DFT results

According to DFT (r2SCAN), Y2AuAg (Amm2) has an average volume per atom of 24.2 A^3/atom.
According to DFT-PBEsol, GaInRbCsO4 (I-4) has a bulk modulus B0 of 56 GPa.
At the DFT (r2SCAN) level, SiGe (P63mc) (+0.5% biaxial strain in the (10-10) plane) (remark: without LO-TO splitting) shows a highest-frequency Γ mode without LO–TO splitting of 412 1/cm. Measurements on Si0.5Ge0.5 (diamond-type random alloy, Fd-3m) find a highest zone-centre phonon of 490 cm⁻¹ (film, 300 K, Raman scattering).
According to DFT (LDA), Mg5S3Te2 (I-4m2) has a ΔEf of -1.15 eV per atom.
According to MACE-MPA-0 (machine-learned potential), A-type gadolinium oxide (+2.25% shear strain between [1-100] and [0001]) has an E(ε) − E(0) of 1.444 meV/atom and a shear stress of 1.426 GPa.
At the hybrid DFT (HSE06) level, GaK2F5 (P4/mmm) (on the lattice of K2AlF5) shows a calculated direct band gap of 8.250 eV.
At the r2SCAN+rVV10 level, Au2Ni4MnMgN2 (I4/mmm) (-2% biaxial strain in the (100) plane) (remark: not the ground state) shows a N(E) within ~0.2 eV of EF of 0.419 states/eV per atom, a spin polarisation near the Fermi level of -2.16 %, a largest on-site spin moment of 3.132 Bohr magnetons, an E(ε) − E(0) of 8.767 meV/atom and a direction-averaged in-plane stress σip (positive for tension) of -6.334 GPa.
According to DFT (r2SCAN), SnV2 (I4/mmm) has a C13 of 113.3 GPa, a C33 of 244.4 GPa, a C44 of 97.68 GPa, a Poisson's ratio (Hill) of 0.292, a longitudinal sound velocity vl (polycrystalline) of 5.821 km s⁻¹ and a vt (polycrystal) of 3.153 km s⁻¹.
At the HSE06+D3(BJ) level, Sn2Zr3S5Se5 (P3m1) shows a calculated electronic band gap of 0.75 eV.
At the DFT-PBEsol level, TaTiW6 (Cmmm) shows a ΔEf of -0.08 eV per atom.
According to AM05, CaRuNiGa2 (I-4m2) has an average volume per atom of 17.2 A^3/atom.
At the HSE06+BSE level, HfZnSiO5 (C2/c) shows a RI at 589 nm (incl. excitons) of 1.909.
According to DFT (r2SCAN), Au2CdSnSeTe3 (Cm) (remark: without LO-TO splitting) has a highest-frequency Γ mode without LO–TO splitting of 194 1/cm.
At the DFT (r2SCAN) level, FeN4 (P-1) (-3% biaxial strain in the (001) plane, other dimensions held) shows a N(E) within ~0.2 eV of EF of 0.185 states/eV per atom, a largest on-site spin moment of 0.000 Bohr magnetons, an E(ε) − E(0) of 32.38 meV/atom and a direction-averaged in-plane stress σip (positive for tension) of -24.92 GPa.
At the SevenNet-0 (machine-learned potential) level, Ga2Ni3W (P4/mmm) (remark: doubtful: it relaxed to a cell whose proportions differ from the given one's by over 8%) shows an average volume per atom of 12.6 A^3/atom.
According to DFT (r2SCAN), hafnium germanate (Cmmm) has a cell parameter a of 6.486 Å, a b-axis lattice constant of 6.624 Å, a lattice constant c of 3.044 Å, a ρ of 8.001 g/cm³, a mean nearest-neighbour distance of 1.932 Å and a minimum distance from O to its nearest neighbors of 1.883 Å.
At the DFT-PBEsol level, BaYPd2Al4 (Amm2) shows a ΔEf of -0.62 eV per atom.
At the hybrid DFT (HSE06) level, ZrZnAl2 (P4/mmm) shows a N(E) within ~0.2 eV of EF of 0.200 states/eV per atom.
At the DFT (r2SCAN) level, CuMo (P63/mmc) shows a basal-plane ρλ of 8.385 10⁻¹⁶ Ω m² and an out-of-plane (c-axis) ρλ product of 7.292 10⁻¹⁶ Ω m².
At the MACE-MPA-0 (machine-learned potential) level, Cu2AgPt (P4mm) shows a ΔEf of -0.02 eV per atom.
According to r2SCAN+rVV10, Ti3MoAl2 (P4/mmm) (remark: doubtful: it includes the strain energy of another functional's geometry) has a ΔEf of -0.37 eV per atom.
At the rVV10 level, H3SBr (R3m) shows an average volume per atom of 15.3 A^3/atom.
According to DFT (LDA), NaLiCuPS4 (I-4) (remark: doubtful) has a directional harmonic mean hole mass ⟨1/mh*⟩⁻¹ of 1.599 m₀.
According to evGW@r2SCAN, Zn2CaSrTe2O10 (C2) has a calculated electronic band gap of 5.13 eV.